First-principles data

[PBEsol] CaLaAuSSe2 in Cmcm, No. 63, at 2 gigapascals: computed Eg (direct) = 1.142 eV
[HSEsol] Y3InS6 in Cmc21, No. 36, in the Bi3InS6 lattice: computed Eg (direct) = 3.283 eV
[HSE06] CuAl2PSe2 in I-4m2, on the lattice of CuAl2PTe2: computed Eg (direct) = 1.654 eV
[PBE0] AgVO3 (silver metavanadate) in C2/m, No. 12, in the AgTaO3 lattice: computed Eg (direct) = 3.632 eV, median optical transition energy E_med = 7.401 eV
[GFN1-xTB (tight binding)] MoS2 in P-6m2 (remark: doubtful: it relaxed to a cell whose proportions differ from the given one's by over 8%): computed Eg (direct) = 1.348 eV
[vdW-DF2] SrSc2S3O in Cmc21, No. 36, +0.75% equibiaxial strain in (001): computed Eg (direct) = 1.242 eV
[HSE06+D3(BJ)] C3S8 in P-1, No. 2, at 6 gigapascals: computed Eg (direct) = 2.178 eV
[HSE06] PbSnO3 (lead metastannate) in R-3, No. 148 (remark: doubtful: it relaxed to a cell whose proportions differ from the given one's by over 8%): computed Eg (direct) = 4.497 eV; vs expt.: PbSnO3 (Fd-3m): band gap = 2.8 eV (powder, UV-vis diffuse reflectance)
[DD-RSH-CAM] SbSe2 in C2/m, No. 12: computed Eg (direct) = 1.195 eV
[HSE12s] Zn3HgS3Se in Amm2: computed Eg (direct) = 2.209 eV, harmonic mean of the directional hole effective masses = 0.370 m₀
[HSE06+D3] C6H6BIO2 in P-1, No. 2, at 1 gigapascals: computed Eg (direct) = 4.274 eV
[r2SCANh] C3Si in Pmma, No. 51, +4.5% biaxial strain in (001), no Poisson relaxation: computed Eg (direct) = 1.702 eV, total energy per atom referenced to zero strain = 64.60 meV/atom, average in-plane stress (tensile positive) = 26.52 GPa
[HSEsol] AgZnGaSe3 in Cm, No. 8, +0.5% [010] uniaxial strain: computed Eg (direct) = 0.990 eV
[rSCAN] wurtsalt ZnZrN2: computed Eg (direct) = 3.100 eV
[HSE06] Li6UO6 in R-3m, +1% biaxial strain in the (0001) plane: computed Eg (direct) = 4.066 eV
[HSE06] Cu2SrSnSe4 in I-42m, No. 121: computed Eg (direct) = 1.657 eV
[r2SCAN+D4] Xe in P63/mmc: computed Eg (direct) = 6.930 eV; vs expt.: Xe (solid, Fm-3m): band gap = 9.3 eV (55 K)
[r2SCAN0] ordered Sn0.5Ge0.5Se0.25Te0.75 in Pm, No. 6: computed Eg (direct) = 1.656 eV
[HSE06] chalcopyrite ZnGeAs2 in I-42d: computed Eg (direct) = 1.054 eV; vs expt.: band gap = 1.15 eV (chalcopyrite, 300 K)
[HSE06] Ga2Al3NAs4 in R3m: computed Eg (direct) = 0.266 eV
[GW (G0W0 from HSE06)] PbZn4SSe4 in I-4m2, No. 119: computed Eg (direct) = 2.338 eV
[optB88-vdW] ordered SrZr0.5Ti0.5O3 in C2/m, No. 12: computed Eg (direct) = 2.676 eV
[PBE0@PBE] GaAl2PAs2 in Imm2, No. 44: computed Eg (direct) = 3.060 eV
[r2SCAN] CaSe in P63/mmc: computed Eg (direct) = 2.942 eV; vs expt.: CaSe (Fm-3m): smallest direct gap = 4.9 eV (at an unstated temperature)